Computed values

Formula; Space group; Case; Functional; Remark; Result; lab value
BiTeCl; P63mc; +0.75% uniaxial strain along [0001]; rVV10; -; electron effective mass 0.19 electron masses; BiTeCl (P63mc): electron mass = 0.2 m_e (doped, in the basal plane, Shubnikov-de Haas oscillations)
O5SbTa; Pm; -; MACE-MPA-0 (machine-learned potential); doubtful; lowest optical phonon at the zone centre (negative if imaginary) 26.52 cm⁻¹; -
Mg3CTe; Pm-3m; -2.4% biaxial strain in the (001) plane; GW (G₀W₀@PBE); -; calculated band gap 0.9 eV; -
CoZn2Ta2O8; C2/c; -; r2SCAN; -; magnetic moment 0.2 μB per atom; -